Simulation summary

GeC2O6 (C2) by r2SCAN → cell volume per atom 8.9 Å3/atom
InP by GFN1-xTB (tight binding) → cell volume per atom 26.7 Å3/atom; vs expt.: volume = 25.41 Å³/atom (diffraction)
PdSe (P42/mmc) by r2SCAN → cell volume per atom 21.9 Å3/atom; vs expt.: PdSe (P42/mbc): volume = 19.50 Å³/atom (153 K, diffraction)
In6WO12 (R-3) by CHGNet 0.3.0 (machine-learned potential) → cell volume per atom 12.8 Å3/atom; vs expt.: volume = 12.19 Å³/atom (diffraction)